First-principles data

GGA-PBEsol run on VBe12 in I4/mmm finished: formation energy from the elements = -0.10 eV per atom
GGA-PBEsol run on SnWO5 in I4mm finished: a = 5.288 angstrom, unit-cell edge length c = 9.306 angstrom, mass per unit volume = 4.881 g/cm3, avg. NN distance rNN = 1.854 angstrom
GGA-PBEsol run on RbAlO2 in Fd-3m finished: cell volume per atom = 16.3 Å³/atom [experiment: volume 15.47 Å³/atom (diffraction)]
PBE+D3(BJ) run on Zn2PCl in P3m1, -1.2% equibiaxial strain in (0001) finished: cell volume per atom = 21.7 Å³/atom
PET-OMAD-S+D3(BJ) (machine-learned potential) run on In5As3Sb2 in C2 finished: bulk modulus B0 = 53 GPa
SevenNet-l3i5 (machine-learned potential) run on VMoN2 in Pmm2 finished: bulk modulus B0 = 342 GPa
PBE+D3(BJ)-ATM run on rutile (titanium dioxide), -2.4% [001] uniaxial strain, lateral dimensions fixed finished: minimum optical phonon frequency ω_min at the Γ point (imaginary modes negative) = 101.6 cm-1, orientationally averaged electronic relative permittivity εr,∞ = 7.696, polarization-averaged long-wavelength refractive index = 2.774 [experiment: unstrained TiO2 (rutile, P42/mnm): electronic permittivity 7.37 (weighted mean over directions), refractive index 2.71 (pigment)]
PBE0@PBE run on SnPbO2 in R3m finished: calculated electronic band gap = 2.35 eV
GGA-PBE run on SnSi2Ge3 in I-4m2 (remark: doubtful: the gap is so narrow that the bands may be inverted) finished: CBM effective mass = 0.13 m0
HSE06@PBE run on NbTaLiNaO6 in R3, -0.8% equibiaxial strain in (0001) finished: calculated smallest valence-to-conduction band gap at the same k-point = 5.175 eV
SevenNet-0 (machine-learned potential) run on wurtzite cadmium telluride in P63mc, +0.5% equibiaxial strain in (0001) finished: minimum optical phonon frequency ω_min at the Γ point (imaginary modes negative) = 30.57 cm-1
r2SCAN meta-GGA run on VWO4 in P-6m2 finished: net magnetization = 0.14 Bohr magnetons per atom
DFT-LDA run on Ni3Cs2P2I2 in Fmm2 finished: calculated smallest valence-to-conduction band gap at the same k-point = 1.094 eV
GGA-PBE run on Sb2NAs in P-4m2, on the lattice of In2NAs finished: electronic density of states near the Fermi level (within about 0.2 eV) = 0.255 states/eV per atom, average band velocity magnitude at EF = 4.526 10⁵ m/s
HSE06@PBE run on HfPbO2F2 in R3m finished: calculated smallest valence-to-conduction band gap at the same k-point = 4.867 eV
r2SCAN meta-GGA run on HgPt3 in Pm-3m, (111)-plane biaxial strain: +1.6%, cell clamped out of plane finished: electronic density of states near the Fermi level (within about 0.2 eV) = 0.982 states/eV per atom, average band velocity magnitude at EF = 3.889 10⁵ m/s, strain-induced change in total energy = 11.08 meV/atom, average in-plane stress (σxx + σyy)/2 (tensile > 0) = 6.383 GPa
GW (G0W0@PBE) run on ZnMgO2 in R3m, +2% equibiaxial strain in (10-10) finished: calculated electronic band gap = 3.03 eV [experiment: Mg0.5Zn0.5O (alloy): band gap 4.5 eV (film, metastable solid solution)]
GGA-PBEsol run on Pd4GeTi in P-6m2, P = 3 GPa finished: relative volume variation = -1.550 %
GGA-PBEsol run on MoWS2Se2, nanosheet (remark: doubtful) finished: ionization potential (IP) = 5.38 eV
GGA-PBEsol run on MoWO6 in Imma, P = 6 GPa finished: cell volume per atom = 13.4 Å³/atom
WC run on tin in P63/mmc finished: electronic density of states near the Fermi level (within about 0.2 eV) = 0.052 states/eV per atom
GGA-PBEsol run on Ni2P in Pnma finished: formation energy from the elements = -0.55 eV per atom [experiment: Ni2P (P-62m): formation enthalpy -44 kcal/mol (298 K)]
GGA-PBEsol run on Ba3Mo2O7 in I4/mmm finished: a = 4.021 angstrom, unit-cell edge length c = 21.25 angstrom, mass per unit volume = 6.922 g/cm3, avg. NN distance rNN = 2.189 angstrom, shortest bond length from Mo to its first coordination sphere = 1.988 angstrom, d_max from Mo to its first coordination shell = 2.034 angstrom
GGA-PBEsol run on ZnAuSc in Cmcm finished: electronic density of states near the Fermi level (within about 0.2 eV) = 0.414 states/eV per atom, G_Hill = 40.21 GPa, modulus of elasticity (Hill average) = 107.8 GPa, Hill-averaged Poisson ratio = 0.340, aggregate compressional wave velocity VP = 4.137 km s⁻¹, polycrystalline transverse sound velocity = 2.037 km s⁻¹
r2SCAN meta-GGA run on simple cubic bismuth finished: electronic density of states near the Fermi level (within about 0.2 eV) = 0.533 states/eV per atom, average band velocity magnitude at EF = 17.67 10⁵ m/s, G_Hill = 20.17 GPa, modulus of elasticity (Hill average) = 53.46 GPa, second-order elastic constant C11 = 130.4 GPa, second-order elastic constant C12 = 11.21 GPa [experiment: Bi (R-3m): shear modulus 12 GPa (cast), Young's modulus 32 GPa (in tension)]
HSE06@PBE run on Pb2HfSnO6 in I4mm, at 6 GPa finished: calculated electronic band gap = 3.50 eV
r2SCAN meta-GGA run on lead selenide, nanosheet (remark: doubtful) finished: ionization potential (IP) = 6.72 eV
GGA-PBEsol run on CuPt-ordered AlGaAs2 in R3m, P = 0.5 GPa finished: cell volume per atom = 22.7 Å³/atom
GGA-PBEsol run on nickel oxide in P42/mmc finished: a = 2.782 angstrom, unit-cell edge length c = 4.961 angstrom, mass per unit volume = 6.459 g/cm3, avg. NN distance rNN = 1.864 angstrom [experiment: NiO (NaCl type, Fm-3m): density 6.8 g/cm³ (pycnometry)]
GGA-PBE run on Cd2HfPbO6 in I4/m finished: cell volume per atom = 13.7 Å³/atom
GGA-PBE run on AlScYN3 in P3m1 finished: CBM effective mass = 0.29 m0
PET-OMat-S (machine-learned potential) run on LuLaH6 in R-3m finished: bulk modulus B0 = 84 GPa